half-Heusler SnPdHf (F-43m, No. 216) by DFT (LDA) -> average volume per atom 20.1 Å^3/atom; vs measured: volume 20.83 Å³/atom (diffraction)
cubic W5V3 (Im-3m, No. 229), biaxial ε∥ = +0.75%, (110) plane by DFT-HSE06 -> average volume per atom 14.8 Å^3/atom
CdZnHg2STe3 (Amm2), -2.4% biaxial strain in the (001) plane by Stillinger-Weber (force field) -> average volume per atom 29.4 Å^3/atom
Lu3NbO7 (Cmcm) by SCAN+rVV10 (remark: doubtful: the cell isn't fully relaxed) -> average volume per atom 12.3 Å^3/atom